Calculations on Hf2 Nb1 Se6 (R-3) with r2SCAN+D3(BJ)+SOC yield a computed electronic band gap of 0.00 eV.

With DFT (r2SCAN), we obtain for Co1 Ta2 (I4/mcm) an atomic volume of 15.3 A^3/atom. Experimentally, Co1 Ta2 (I4/mcm) has a volume of 15.49 Å³/atom (diffraction).

With DFT (LDA), we obtain for B2AsN (P-4m2) (at 2 GPa) (remark: without LO-TO splitting) a highest phonon wavenumber at q = 0 (without LO–TO splitting) of 856 1/cm.

With PET-OMat-S (machine-learned potential), we obtain for Br3 Cl3 Ge1 Rb1 Sc1 (P1) an incompressibility of 13 GPa.

Calculations on Hf1 Pd2 Pt1 (P4/mmm) with DFT (r2SCAN) yield a ΔHf of -1.01 eV/atom.

With OFR2, we obtain for Al3 Nb2 Ni1 (P6₃/mmc) a ΔHf of -0.55 eV/atom.

Calculations on ScTaAg8 (P4/m) with MACE-MPA-0 (machine-learned potential) yield a polycrystalline shear modulus in the Voigt-Reuss-Hill approximation of 34.74 GPa, a Young's modulus E in the Hill approximation of 93.51 GPa, an elastic stiffness constant C11 of 138.8 GPa, an elastic stiffness constant C12 of 82.31 GPa, an elastic stiffness constant C13 of 86.99 GPa and an elastic stiffness constant C33 of 122.5 GPa.

Calculations on MgYScPt2 (I-4m2) (+0.5% biaxial strain in the (001) plane) with TM yield a density of states within about 0.2 eV of the Fermi energy of 0.713 states/eV per atom, a strain energy per atom of 0.355 meV atom⁻¹ and an average in-plane stress (tensile positive) of 0.599 GPa.

Calculations on Nb1 Si1 V1 (P4/nmm) with MACE-MPA-0 (machine-learned potential) (remark: without LO-TO splitting) yield a highest phonon wavenumber at q = 0 (without LO–TO splitting) of 318 1/cm.

Calculations on Al1 Pt1 (Pmmn) with hybrid DFT (HSE06) yield an atomic volume of 14.8 A^3/atom.

With DFT-PBEsol, we obtain for Cs3RbAu2P2 (Pm) (-1.5% biaxial strain in the (001) plane) (remark: doubtful) a static εr of 14.1.

Calculations on Ni3N (P6322) with v2-sregTM yield a density of states within about 0.2 eV of the Fermi energy of 0.598 states/eV per atom.

Calculations on Ag1 In1 Mg2 S4 (Cm) with DFT-PBEsol yield a polycrystalline shear modulus in the Voigt-Reuss-Hill approximation of 15.89 GPa, a Young's modulus E in the Hill approximation of 43.51 GPa, a Poisson's ratio (Voigt–Reuss–Hill average) of 0.369, an aggregate compressional wave velocity VP of 4.621 km/s and a polycrystalline transverse sound velocity of 2.104 km/s.

With MS1, we obtain for MgGa2Te3Se (P1) a computed electronic band gap of 1.88 eV.

With PET-OMAD-S (machine-learned potential), we obtain for Mg1 Sn1 Te4 Zn2 (I-4) (keeping the CdSnZn₂Te₄ lattice) a frequency of the lowest Γ-point optical mode (negative values denote imaginary frequencies) of 22.60 1/cm.

With DFT-PBEsol, we obtain for Bi1 K1 Se1 Te1 (R3m) a highest Gamma-point phonon wavenumber of the calculated cell of 144.4 1/cm.

Calculations on MgNbGa2 (P4/mmm) with MACE-MPA-0 (machine-learned potential) yield an atomic volume of 16.7 A^3/atom.

Calculations on Br2 F4 Rb2 Te1 (I4/mmm) with DFT (r2SCAN) yield a computed minimum direct band gap of 2.566 eV.

Calculations on Ba1 Eu1 Ge6 Ir2 (Amm2) with DFT (r2SCAN) (remark: without LO-TO splitting) yield a highest phonon wavenumber at q = 0 (without LO–TO splitting) of 247 1/cm.

Calculations on ordered Pd₂Ge₀.₅Si₀.₅ (P4/mmm) with hybrid DFT (HSE06) yield a ΔHf of -0.67 eV/atom.

Calculations on tungsten trioxide (P-42₁m) (under biaxial strain of -2.25% in the (100) plane) with PET-OMat-S (machine-learned potential) (remark: doubtful) yield a frequency of the lowest Γ-point optical mode (negative values denote imaginary frequencies) of 46.64 1/cm.

With hybrid DFT (HSE06), we obtain for ordered Mg₀.₈₇₅Zn₀.₁₂₅O (Cmmm) a computed electronic band gap of 5.42 eV.

With SG4, we obtain for zirconium germanate (Cmmm) (under biaxial strain of +1.5% in the (001) plane) an atomic volume of 11.3 A^3/atom. When unstrained ZrGeO4 (I41/a) is measured, the volume is 10.41 Å³/atom (diffraction).

Calculations on ordered BaGa₂Se₀.₅S₁.₅Te₂ (Pm) with DFT (r2SCAN) yield a ΔHf of -1.14 eV/atom.